crystal & symmetry & lab value & method & result \\
\hline
ZrTaN$_2$ & P$\bar{6}$m2, no. 187 & - & PET-OMat-S (machine-learned potential) & shear modulus (Hill average) 152.6 GPa; Young's modulus (Hill average) 390.0 GPa; elastic constant C11 522.4 GPa; elastic constant C12 177.2 GPa; elastic constant C13 176.9 GPa; elastic constant C33 526.0 GPa \\
RhCuAl$_2$ & P3m1, no. 156 & - & PET-MAD-S 1.6 (machine-learned potential) & shear modulus (Hill average) 58.74 GPa; Young's modulus (Hill average) 152.1 GPa; elastic constant C11 193.8 GPa; elastic constant C12 74.65 GPa; elastic constant C13 80.16 GPa; elastic constant C33 264.9 GPa \\
marshite (copper(I) iodide) & - & C11 45.1 GPa (sphalerite), C12 30.7 GPa (sphalerite), C44 18.2 GPa (sphalerite) & vdW-DF & shear modulus (Hill average) 9.85 GPa; Young's modulus (Hill average) 26.79 GPa; elastic constant C11 38.77 GPa; elastic constant C12 28.36 GPa; elastic constant C44 15.08 GPa; Poisson's ratio (Hill average) 0.360 \\
TaWC & P3m1 & - & PET-OMAD-S (machine-learned potential) & shear modulus (Hill average) 121.6 GPa; Young's modulus (Hill average) 318.1 GPa; elastic constant C11 455.4 GPa; elastic constant C12 157.6 GPa; elastic constant C13 196.9 GPa; elastic constant C33 474.3 GPa \\
RbAg$_3$Br$_4$ & Pm$\bar{3}$m, no. 221 & - & PET-OMAD-S (machine-learned potential) & shear modulus (Hill average) 9.60 GPa; Young's modulus (Hill average) 26.35 GPa; highest zone-centre vibration of the computed cell 209.8 cm⁻¹; Poisson's ratio (Hill average) 0.373; longitudinal speed of sound in a polycrystal 2.889 km/s; transverse speed of sound in a polycrystal 1.302 km/s \\
wurtzite beryllium oxide & - & shear modulus 159.2 GPa, Young's modulus 300 GPa (ceramic of density 2.80), C11 460.6 GPa (single crystal, 300 K), C12 126.5 GPa (single crystal, 300 K), C13 88.48 GPa (wurtzite, single crystal, 298 K, adiabatic) & GGA-PBEsol & shear modulus (Hill average) 154.1 GPa; Young's modulus (Hill average) 373.9 GPa; elastic constant C11 435.9 GPa; elastic constant C12 125.5 GPa; elastic constant C13 89.38 GPa \\
B1 yttrium nitride & - & - & GGA-PBEsol & shear modulus (Hill average) 128.9 GPa; Young's modulus (Hill average) 309.0 GPa; elastic constant C11 348.5 GPa; elastic constant C12 82.29 GPa; elastic constant C44 126.1 GPa; Poisson's ratio (Hill average) 0.199 \\
Ca3AsCl3 & Pm-3m & - & PET-MAD-S 1.6 (machine-learned potential) & shear modulus (Hill average) 27.79 GPa; Young's modulus (Hill average) 67.46 GPa; elastic constant C11 92.88 GPa; elastic constant C12 12.48 GPa; elastic constant C44 21.62 GPa; Poisson's ratio (Hill average) 0.214 \\
ordered Si$_{0.5}$Sn$_{0.5}$ & P$\bar{6}$m2, no. 187 & - & GGA-PBEsol & shear modulus (Hill average) 37.27 GPa; Young's modulus (Hill average) 93.05 GPa; elastic constant C11 119.5 GPa; elastic constant C12 37.88 GPa; elastic constant C13 25.35 GPa; elastic constant C33 138.9 GPa \\
AgCuGa & P3m1, no. 156 & - & PET-OMat-S (machine-learned potential) & shear modulus (Hill average) 20.61 GPa; Young's modulus (Hill average) 57.50 GPa; elastic constant C11 114.3 GPa; elastic constant C12 81.57 GPa; elastic constant C13 70.95 GPa; elastic constant C33 146.6 GPa \\
IrCuAl$_3$ & P3m1, no. 156 & - & PET-OMat-S (machine-learned potential) & shear modulus (Hill average) 73.71 GPa; Young's modulus (Hill average) 186.4 GPa; elastic constant C11 225.6 GPa; elastic constant C12 93.37 GPa; elastic constant C13 66.54 GPa; elastic constant C33 284.7 GPa \\
ordered InP$_{0.5}$As$_{0.5}$ & I$\bar{4}$2d, no. 122 & - & PET-OMAD-S (machine-learned potential) & shear modulus (Hill average) 28.61 GPa; Young's modulus (Hill average) 73.94 GPa; elastic constant C11 83.55 GPa; elastic constant C12 47.05 GPa; elastic constant C13 47.33 GPa; elastic constant C33 83.49 GPa \\